Simulation summary

Cd2AsBr in P3m1, no. 156 by PET-OMat-S+D3(BJ) (machine-learned potential) (remark: doubtful: the cell is unstable against strain in DFT) -> VRH shear modulus G 7.58 GPa, Hill-averaged Young's modulus 20.91 GPa, second-order elastic constant C11 59.90 GPa, second-order elastic constant C12 38.00 GPa, second-order elastic constant C13 12.68 GPa, second-order elastic constant C33 35.00 GPa
HfTiN2 in P4/mmm by PET-MAD-S 1.6 (machine-learned potential) -> VRH shear modulus G 140.1 GPa, Hill-averaged Young's modulus 350.9 GPa, second-order elastic constant C11 416.9 GPa, second-order elastic constant C12 205.4 GPa, second-order elastic constant C13 84.11 GPa, second-order elastic constant C33 540.2 GPa
cubic Li3Bi in Fm-3m by PET-OMat-S (machine-learned potential) -> VRH shear modulus G 19.58 GPa, Hill-averaged Young's modulus 47.41 GPa, second-order elastic constant C11 36.47 GPa, second-order elastic constant C12 22.71 GPa, second-order elastic constant C44 38.12 GPa
rock-salt InP in Fm-3m, no. 225 by SevenNet-l3i5 (machine-learned potential) -> VRH shear modulus G 26.29 GPa, Hill-averaged Young's modulus 70.66 GPa, second-order elastic constant C11 123.9 GPa, second-order elastic constant C12 50.99 GPa, second-order elastic constant C44 21.08 GPa, Voigt-Reuss-Hill Poisson ratio ν_VRH 0.344 [expt.: InP (F-43m): shear modulus 33 GPa, Poisson's ratio 0.292 (isotropic average of measured elastic constants); InP (zincblende, F-43m): Young's modulus 93.8 GPa (isotropic polycrystal average)]